As measured, SnBr2 (Pnma) has a band gap of 3.4 eV (powder, 300 K, diffuse reflectance). When orthorhombic SnBr2 (Pnna) is calculated with HSE, the computed least direct gap is 2.89 eV. We ran r2SCAN+rVV10 on NaAgSe (P4/nmm) and found that its formation energy is -0.73 eV/atom. When triclinic ThGeP2N6 (P1) is calculated with r²SCAN (remark: without LO-TO splitting), the highest zone-center phonon frequency is 1030 cm-1. When rhombohedral Ge2O3 (R-3) is calculated with rev-vdW-DF2, the density is 4.66 g/cm³ and the energy above competing phases is 30 meV/atom. We ran r²SCAN on orthorhombic MgMnSeS (Pmm2) and found that its density is 3.32 g/cm³, its energy above competing phases is 26 meV/atom and its cohesive energy is 3.89 eV/atom. We ran GGA-PBEsol on NaRuAs (P4/nmm) and found that its phonon-limited resistivity at 300 K is 23.5 μΩ cm. When monoclinic WSiO4 (C2/m) is calculated with r2SCAN+U, the volume is 9.5 Å³/atom. Experiment gives ZrF4 (monoclinic, C2/c) a refractive index of 1.59 (at 589 nm). We ran r2SCAN, of the electrons alone, at long wavelengths on tetragonal ZrF4 and found that its refractive index is 1.646 and its birefringence is 0.003.